| Formula | Space group | Case | Method | Remark | Result | expt. |
|---|---|---|---|---|---|---|
| B1 PbTe | - | - | LDA | - | lattice constant a 6.380 Å | a = 6.452 Å (cubic, 298 K) |
| layered perovskite Sr2RuO4 | I4/mmm | - | vdW-DF3-opt2 | - | formation energy -2.34 eV/atom | - |
| NaSi3BO8 | P-1 | - | r2SCANh | - | formation energy -2.89 eV/atom | - |
| alpha-SrSiO₃ | - | - | PBE+D3 | - | theoretical band gap 4.74 eV | - |
| wurtzite CdS | No. 186 | - | LAK | - | formation energy -0.93 eV/atom | formation enthalpy -162 kJ/mol (α (hexagonal), 298 K) |
| CsSmGeSe₄ | No. 19 | - | HSEsol | - | volume 30.9 Å³/atom | volume 31.04 Å³/atom (298 K, diffraction) |
| green phase BaYb₂CuO₅ | - | - | PBEsol | - | spin moment of Yb 0.69 μB; spin moment of Cu 0.19 μB | - |
| Ta3N5 | Cmcm | - | revTPSS | without LO-TO splitting | highest zone-center phonon 881 cm-1 | Ta3N5 (orthorhombic Ta3N5, Cmcm): highest zone-centre phonon 910 cm⁻¹ (film, 300 K, Raman spectroscopy) |
| Cr₂O₃ | No. 167 | - | AM05 | - | volume 9.3 Å³/atom | volume 9.66 Å³/atom (diffraction) |
| SiP2O7 | Pa-3 | - | r2SCAN+D4 | - | volume 11.2 Å³/atom | SiP2O7 (P21/c): volume 11.01 Å³/atom (diffraction) |
| cubic spinel Ge₃N₄ | - | - | SCAN | - | volume 9.9 Å³/atom | - |
| Cr3Si | Pm-3n | - | r2SCAN | - | spin moment of Cr 0.97 μB | - |
| scheelite-type BaMoO₄ | No. 88 | - | PET-OMATPES (a learned potential that was trained on r2SCAN), at its own relaxed structure and not DFT's | - | volume 16.7 Å³/atom | volume 16.67 Å³/atom (298 K, diffraction) |
| orthorhombic PdS₂ | - | - | BEEF-vdW | - | volume 21.4 Å³/atom | volume 18.99 Å³/atom (diffraction) |
| hcp Co | - | - | BEEF-vdW | - | magnetic moment 1.66 μB/atom | saturation moment per atom 1.7 μB (0 K) |
| ZrW2O8 | P213 | on the r2SCAN structure | r2SCAN0 | - | theoretical least direct gap 6.36 eV | band gap 4.0 eV |
| B2 GdRh | - | - | revPBE+D3 | - | spin moment of Gd 6.95 μB; spin moment of Rh 0.08 μB | - |
| P₂Se₅ | No. 14 | - | optB86b-vdW | - | lattice constant a 6.931 Å; lattice constant b 20.139 Å; lattice constant c 5.635 Å; cell angle β 113.33 degrees | - |
| Co2TiGa | Fm-3m | - | optB86b-vdW | - | spin moment of Co 0.60 μB | - |
| BiTeI | No. 156 | - | r2SCANh | - | lattice constant a 4.386 Å; lattice constant c 7.244 Å | a = 4.31, c = 6.83 Å (CdI2 type (C6)) |
| RbPb₂Cl₅ | No. 14 | - | BEEF-vdW | - | formation energy -1.56 eV/atom | - |
| YNi₂B₂C | No. 139 | - | MS2 | - | bulk modulus 192 GPa | bulk modulus 180 GPa (body-centred tetragonal borocarbide, single crystal, resonant ultrasound spectroscopy) |
| hexagonal TaB₂ | - | - | vdW-DF2 | - | volume 9.6 Å³/atom | volume 8.81 Å³/atom (diffraction) |
| CoCO3 | R-3c | - | r2SCAN+D4, Reuss's bound, as under hydrostatic pressure | - | bulk modulus 133 GPa | bulk modulus 125 GPa |